Simulation summary

Li$_2$LuAlO$_4$ in I-42m / GGA-PBEsol / V/N: 10 Å³ per atom
LaCoGe in P4/nmm / r2SCAN+rVV10 / V/N: 21 Å³ per atom; vs lab value: volume = 20.60 Å³/atom (diffraction)
barium metatantalate in P-31m, -1.5% biaxial strain in the (11-20) plane / GGA-PBEsol / V/N: 15 Å³ per atom
BeZn$_3$Se$_4$ in Pm / vdW-DF2 / V/N: 24 Å³ per atom
LaIrZn in P-6m2 / HSEsol / V/N: 21 Å³ per atom
K2Li2PbO4 in C2/m / GGA-PBEsol / V/N: 13 Å³ per atom
Sc2N in P63mc, +3.6% biaxial strain in the (11-20) plane / r2SCAN+D3(BJ)-ATM / V/N: 17 Å³ per atom
Nb$_5$Mn in P4/mmm / GGA-PBEsol / V/N: 16 Å³ per atom
MgHg$_3$SeTe$_3$ in R3m, -0.8% biaxial strain in the (0001) plane / HSE06 hybrid DFT / V/N: 33 Å³ per atom
titanium tritelluride in P4/mmm / MS-PBEl / V/N: 28 Å³ per atom
In$_3$PAsN in Imm2 / r2SCAN+D3(BJ)-ATM+SOC / V/N: 22 Å³ per atom
defect stannite zinc gallium selenide in I-42m / GGA-PBEsol / V/N: 23 Å³ per atom
CsInSe in Cmcm / DFT-LDA / V/N: 34 Å³ per atom
Sc$_3$O in R-3c / SevenNet-0 (machine-learned potential) / V/N: 18 Å³ per atom
Mo2TiWTe8 in Pmm2, no. 25, at 0.5 GPa / r2SCAN+rVV10 / V/N: 26 Å³ per atom
Sc$_4$Au$_3$In in R-3m, at 1.5 GPa / rMS-RPBEl / V/N: 20 Å³ per atom
Ga$_3$AlN$_3$P in P3m1 / HSE06 hybrid DFT / V/N: 13 Å³ per atom
zinc-blende CdSe in F-43m, +1% uniaxial strain along [110] / Stillinger-Weber (force field) / V/N: 28 Å³ per atom; vs lab value: unstrained CdSe (P63mc): volume = 28.05 Å³/atom (diffraction)
NaGaAs in C2/m / GGA-PBEsol / V/N: 23 Å³ per atom
Tl2HSeBr in P21/m, +2.4% biaxial strain in the (001) plane / r2SCAN+rVV10 / V/N: 27 Å³ per atom
B$_4$NAs$_3$ in Amm2 / GGA-PBEsol / V/N: 12 Å³ per atom
Sr4SbBiO in I4mm / MACE-MPA-0+D3(BJ) (machine-learned potential) / V/N: 30 Å³ per atom
NiZnTe in F-43m / MACE-MPA-0 (machine-learned potential) / V/N: 18 Å³ per atom
HgGaSe in P-6m2 / DFT-LDA / V/N: 24 Å³ per atom